DFT results

## hcp Nb (P63/mmc)
SevenNet-0 (machine-learned potential) results
volume: 19.0 Å³/atom
measured: Nb (Im-3m): volume 18.07 Å³/atom (diffraction)

## Ni₄PtZn₅ (No. 12)
PET-OMat-S (machine-learned potential) results
volume: 12.6 Å³/atom

## CaCl₂Cs₂H₂ (No. 123)
r²SCAN+rVV10 results
volume: 30.8 Å³/atom

## ordered SbOBr₀.₅I₀.₅ (No. 99)
PBE+D3 results
volume: 22.1 Å³/atom

## LaN₂OTa (No. 69), uniaxial strain ∥ [010]: -1%
PBEsol results
volume: 12.9 Å³/atom

## ordered Ba₀.₅Sr₀.₅HfO₃ (No. 225)
PBE results
volume: 14.5 Å³/atom

## germanium (Ge)
PBE results
volume: 24.0 Å³/atom
measured: volume 22.63 Å³/atom (298 K, diffraction)

## CoFe₂Ni₃Pd₂ (No. 12)
EAM (force field) results
volume: 12.3 Å³/atom

## ordered Sb₁.₅P₀.₅As₂Ga (No. 160)
PBEsol results
remark: doubtful: the cells may differ in a second way, such as a distortion that only some of them made, so their differences needn't come from the stated change
volume: 23.7 Å³/atom

## O₆Pb₂SnZr (No. 225)
PBE results
volume: 14.3 Å³/atom

## ordered In₀.₅Ga₀.₅As₀.₅Sb₀.₅ (No. 156)
PBE results
volume: 30.0 Å³/atom

## CdMnS₂ (No. 8)
r²SCAN results
volume: 23.5 Å³/atom

## ordered MoS₀.₂₅Se₁.₇₅ (No. 156), biaxial ε_∥ = -3.6%, (0001) plane
GFN1-xTB (tight binding) results
remark: doubtful: it relaxed to a cell whose proportions differ from the given one's by over 8%
volume: 18.7 Å³/atom

## elemental tin (Sn) (No. 221)
PET-OMat-S (machine-learned potential) results
volume: 29.4 Å³/atom
measured: Sn (I41/amd): volume 27.06 Å³/atom (298 K, diffraction)

## tantalum(V) fluoride (TaF₅) (No. 87)
LDA results
volume: 12.5 Å³/atom
measured: TaF5 (C2/m): volume 14.23 Å³/atom (diffraction)

## Mo₂Ru₃ (No. 166), biaxial ε_∥ = -1%, (101̄0) plane
PBE results
volume: 14.5 Å³/atom